According to revPBE, orthorhombic PdCd2Zn [Pmm2] has a calculated energy band gap of 0.00 eV.
At the DFT (PBEsol) level, tetragonal SnF2 (+1% biaxial strain in the (001) plane) shows an average volume per atom of 17.6 Å³/atom. In experiments on unstrained SnF2 (P212121), the volume is 18.11 Å³/atom (diffraction).
At the MEAM (force field) level, tetragonal FePt3 [P4/mmm] (+1.5% biaxial strain in the (001) plane) shows a strain-induced change in total energy of 4.159 meV per atom and an average in-plane stress (σ_xx + σ_yy)/2 (tensile > 0) of 2.969 GPa.
At the DFT (PBE) level, fluorite-type NiSi2 shows a DOS near E_F (about ±0.2 eV) of 0.304 states/eV per atom and a Fermi velocity averaged over the Fermi surface of 6.868 10⁵ m/s.
According to rSCAN, tetragonal KFeF3 [P4/mmm] (at 1.5 GPa) has a DOS near E_F (about ±0.4 eV) of 0.674 states/eV per atom and a largest single-site spin moment (m_max) of 3.692 μB. When KFeF3 (perovskite, Pm-3m) at ambient pressure is measured, the ordered moment is 4.4 μB (for Fe, neutron diffraction).
At the DFT (PBE) level, rock-salt SnSb [Fm-3m] shows a bulk elastic modulus of 49 GPa.
At the SevenNet-l3i5 (machine-learned potential) level, tetragonal InLiO [P4/mmm] (-2.25% biaxial strain in the (001) plane, other dimensions held) shows a strain-induced change in total energy of 8.701 meV per atom and an average in-plane stress (σ_xx + σ_yy)/2 (tensile > 0) of -4.805 GPa.
According to DFT (r2SCAN), rhombohedral Zn3InScO6 [R3m] has a unit-cell parameter a of 3.390 Å, a length of lattice vector c of 41.65 Å, a density ρ of 5.430 g/cm^3, a mean nearest-neighbour distance of 1.993 Å, a minimum first-shell coordination distance d_min of Zn of 1.938 Å and a first-shell Zn bond distance (max.) of 2.045 Å.
According to DFT (LDA), Ga2NCl [Pmn21] has an average volume per atom of 16.8 Å³/atom.
According to DFT (PBEsol), ZrTa2B3 [P-3m1] has an average volume per atom of 12.6 Å³/atom.
According to DFT (r2SCAN), Sn [P4/nmm] (remark: doubtful) has a DOS near E_F (about ±0.4 eV) of 0.548 states/eV per atom.
At the DFT (PBEsol) level, Mo2Cr2CN3 [P-3m1] shows a calculated energy band gap of 0.00 eV.